Simulation summary

In4SbAs3 (P-43m) by rSCAN => E_form -0.3 eV atom⁻¹
CuPt-type InGaP2, at 4.5 GPa by PBEsol => wavenumber of the lowest-lying optical phonon at the Brillouin zone centre (negative if imaginary) 55.77 cm^-1
HfZr4O10 (R-3m), at 6 GPa by PBE => hole conductivity effective mass (directional harmonic mean) 0.716 m_0
copper diphosphide (P2_1/c) by PBEsol => cell volume per atom 16 Å³/atom [experiment: volume 16.14 Å³/atom (diffraction)]
W2MoN3 (P-6m2) by r2SCAN (remark: without LO-TO splitting) => highest-frequency Γ mode without LO–TO splitting 502 cm^-1
silicon(IV) oxide (Fddd) by PBE => hole conductivity effective mass (directional harmonic mean) 2.381 m_0
vacancy-ordered double perovskite Cs2TeCl6 (Fm-3m) by GW (G0W0 from PBE) => calculated direct band gap 4.457 eV
TaNb3C4 (R-3m) by PBEsol => cell volume per atom 11 Å³/atom
BiSb3Te6 (R3m), -3.6% uniaxial strain along [1-100] by PBE+D3(BJ) => E_strained − E_unstrained 6.647 meV/atom, σ (uniaxial, tension positive) -1.801 GPa
hafnium(IV) sulfide (I4_1/amd) by PBE (remark: without LO-TO splitting) => highest-frequency Γ mode without LO–TO splitting 330 cm^-1 [experiment: HfS2 (P-3m1): highest zone-centre phonon 336 cm⁻¹ (single crystal, Raman scattering)]
collapsed tetragonal calcium iron arsenide (I4/mmm), -1.6% biaxial strain in the (110) plane by PET-OMat-S (machine-learned potential) (remark: without LO-TO splitting) => highest-frequency Γ mode without LO–TO splitting 321 cm^-1
RuNbO4 (Cmmm) by MACE-MPA-0 (machine-learned potential) => wavenumber of the lowest-lying optical phonon at the Brillouin zone centre (negative if imaginary) -98.87 cm^-1
AsTaF8 (Cmmm), at 0.5 GPa by optB88-vdW (remark: doubtful: the result may have an error that comes from the set-up or the analysis) => average electron effective mass 2.86 m_0
CoNiAl (I4mm) by SevenNet-l3i5 (machine-learned potential) (remark: doubtful: it relaxed to a cell whose proportions differ from the given one's by over 8%; without LO-TO splitting) => highest-frequency Γ mode without LO–TO splitting 355 cm^-1
PbCdSe2 (P3m1) by vdW-DF-cx => calculated direct band gap 1.537 eV
sulvanite-type copper tantalum selenide, +0.8% uniaxial strain along [111] by PBEsol => average electron effective mass 1.07 m_0
Mo4CoNi (R-3m), at 6 GPa by PBE => dilatation ΔV/V -3.384 %
Ge2STe (Cm), -2% biaxial strain in the (100) plane by PBEsol => calculated Eg 0.3 eV
YLuO3 (R32) by PBEsol (remark: doubtful) => hole conductivity effective mass (directional harmonic mean) 1.969 m_0
3C-aluminium nitride, -2% biaxial strain in the (111) plane by PBE => E_strained − E_unstrained 13.45 meV/atom, average in-plane stress (tensile positive) -10.34 GPa
Ruddlesden–Popper dipotassium nickel tetrafluoride by rSCAN (remark: not the ground state) => max. atomic spin moment ms 1.780 μB [experiment: ordered moment 2 μB (K2NiF4 type, for Ni)]
LiNaTa2O6 (P4/mmm) by PBE (remark: doubtful) => average electron effective mass 0.41 m_0
Hf2MoMnAl2 (Amm2), -1% biaxial strain in the (010) plane by PBE => density of states within about 0.4 eV of the Fermi energy 0.825 states/eV per atom, spin polarization around the Fermi energy -3.05 %, max. atomic spin moment ms 2.417 μB, E_strained − E_unstrained 2.924 meV/atom, average in-plane stress (tensile positive) -2.752 GPa
Hf2Ti3Mo3N8 (Pm), at 15 GPa by PBE => longest center-to-vertex distance in the N coordination polyhedron 2.400 Å, dilatation ΔV/V -5.040 %
In4Se3S (P3m1) by HSE06 => calculated direct band gap 1.100 eV
zinc germanium dinitride (P2_1/c), -1.5% biaxial strain in the (001) plane by PBEsol => a 5.400 Å, unit-cell edge length b 6.286 Å, c lattice constant 5.545 Å, calculated density 5.858 g/cc, mean nearest-neighbour (NN) spacing 1.891 Å, distance from zinc to the closest atom in its first coordination shell 1.961 Å
HfZr2Al (Fm-3m) by PBE => E_form -0.1 eV atom⁻¹
VZrS4 (P2/m) by PBE+D3(BJ) => density of states within about 0.2 eV of the Fermi energy 0.507 states/eV per atom, spin polarization around the Fermi energy 80.28 %, max. atomic spin moment ms 0.902 μB
SnSe (Cmcm), on the lattice of PbSe by LDA => calculated Eg 0.3 eV [experiment: unstrained SnSe (Pnma): band gap 0.88 eV (polycrystal, 95% dense, UV-Vis-NIR reflectance)]
Ta3W2C5 (I4/mmm), at 4 GPa by PBE => a 3.125 Å, c lattice constant 22.15 Å, calculated density 14.90 g/cc, mean nearest-neighbour (NN) spacing 2.200 Å, distance from tantalum to the closest atom in its first coordination shell 2.188 Å, longest center-to-vertex distance in the Ta coordination polyhedron 2.250 Å
Ba2ZrTiO6 (P4mm), on the lattice of Pb2ZrTiO6 by PBE (remark: without LO-TO splitting) => highest-frequency Γ mode without LO–TO splitting 775 cm^-1
Sr2HfZrO6 (I4/m), +0.8% biaxial strain in the (001) plane by MACE-MPA-0 (machine-learned potential) => cell volume per atom 14 Å³/atom